First-principles data

| Formula | Symmetry | Case | Functional | Remark | Result | measured |
|---|---|---|---|---|---|---|
| HfTiC | R3m | - | MACE-MPA-0 (machine-learned potential) | - | volume 14.7 Å³/atom | - |
| LaAgSb2 | P4/nmm | -1.2% biaxial strain in the (100) plane | r²SCAN | - | volume 26.4 Å³/atom | - |
| SiC3 | P-4m2 | - | HSE06@PBE | - | calculated smallest direct gap 2.839 eV | - |
| SnWTe8 | P422 | - | PET-OMat-S (machine-learned potential) | without LO-TO splitting | top optical phonon 159 cm-1 | - |
| MoReS2Te2 | P3m1 | +1.6% uniaxial strain along [0001], other dimensions held | PBE+D3(BJ) | - | density of states within about 0.2 eV of the Fermi level 0.434 states/eV per atom; energy relative to the unstrained cell 1.097 meV/atom; uniaxial stress, positive in tension 1.054 GPa | - |
| WMnFe4 | P63mc | - | PBE | - | density of states within about 0.4 eV of the Fermi level 1.291 states/eV per atom; spin polarisation near the Fermi level -4.64 %; largest spin moment on one atom 2.704 μB | - |
| β-NaFeO2-type zinc germanium dinitride | - | +1.5% biaxial strain in the (001) plane | revPBE | - | hole mass (harmonic mean over directions) 0.443 m_e | - |
| BiGaO3 | R3c | - | WC | - | hole mass (harmonic mean over directions) 1.498 m_e | - |
| SnSi3O8 | C2/m | - | PBE0@PBE | - | calculated band gap 6.39 eV | - |
| LaPb3 | Pm-3m | - | PET-OMAD-S (machine-learned potential) | - | shear modulus (Hill average) 8.71 GPa; Young's modulus (Hill average) 24.53 GPa; elastic constant C11 47.96 GPa; elastic constant C12 42.83 GPa; elastic constant C44 18.48 GPa; Poisson's ratio (Hill average) 0.408 | - |
| WMoS2Se2 | Pm | - | GW (G0W0@PBE) | - | calculated smallest direct gap 1.791 eV | WMoS2Se2 (alloy, P63/mmc): optical gap = 1.74 eV (nanostructure, UV-Vis absorbance) |
| GaAl2N3 | Cm | -0.5% biaxial strain in the (001) plane | MACE-MPA-0 (machine-learned potential) | - | energy relative to the unstrained cell 0.576 meV/atom; mean in-plane stress, positive in tension -1.696 GPa | - |
| ScNbC2 | R-3m | -1% biaxial strain in the (11-20) plane | PET-OMat-S (machine-learned potential) | - | volume 11.7 Å³/atom | - |
| MgZrH6 | R-3m | - | PBE | doubtful | density of states within about 0.2 eV of the Fermi level 0.039 states/eV per atom | - |
| Pd (palladium) | - | - | PBE | - | elastic constant C44 63.57 GPa | C44 = 72 GPa (cubic, single crystal, 298 K, adiabatic) |
| rocksalt caesium chloride | Fm-3m | - | GW (G0W0@LDA) | - | calculated band gap 7.58 eV | CsCl (Pm-3m): band gap = 8.3 eV |
| RbAgO | I4/mmm | - | HSE06@PBE | - | calculated smallest direct gap 2.902 eV | - |
| CsCl-type MnRh | - | - | PBE | - | volume 14.1 Å³/atom | volume = 14.20 Å³/atom (diffraction) |
| Ti2Ag | I4/mmm | - | AM05 | - | volume 16.7 Å³/atom | - |
| MoRuN2 | P3m1 | at 15 GPa | PBEsol | - | volume 9.5 Å³/atom | - |
| ZrTiSi2 | Pmn21 | +1.2% biaxial strain in the (001) plane | PET-OMat-S (machine-learned potential) | - | energy relative to the unstrained cell 4.195 meV/atom; mean in-plane stress, positive in tension 3.360 GPa | - |
| Y2AuCuSb4 | P-4m2 | - | PBEsol | - | energy of formation -0.68 eV/atom | - |
| TiNbWN3 | Imm2 | - | PBE | - | density of states within about 0.2 eV of the Fermi level 0.499 states/eV per atom | - |
| AlF3 (aluminium trifluoride) | Pm-3m | -1% biaxial strain in the (001) plane | PET-MAD-S 1.6 (machine-learned potential) | - | energy relative to the unstrained cell 2.547 meV/atom; mean in-plane stress, positive in tension -3.596 GPa | - |